According to DFT-PBEsol, NaFeSn2O6 [C2/c] (+1.6% biaxial (001) strain at constant perpendicular cell length) (remark: not the ground state) has a magnetic moment per atom of 0.50 μ_B/atom.

At the PBE+U level, a nanosheet of VBr3 (vanadium(III) bromide) shows a magnetic moment per atom of 0.50 μ_B/atom.

According to DFT-PBEsol, a nanosheet of TbLaTe6 (+0.8% in-plane biaxial strain) has a magnetic moment per atom of 0.76 μ_B/atom.

Experimentally, FeCl2 (R-3m) has a saturation moment per atom of 1.467 μB (single crystal, in a saturating field, 4.2 K, saturation magnetisation above the metamagnetic transition). At the LDA (VWN) level, 1T-ferrous chloride [P-3m1] shows a magnetic moment per atom of 0.00 μ_B/atom.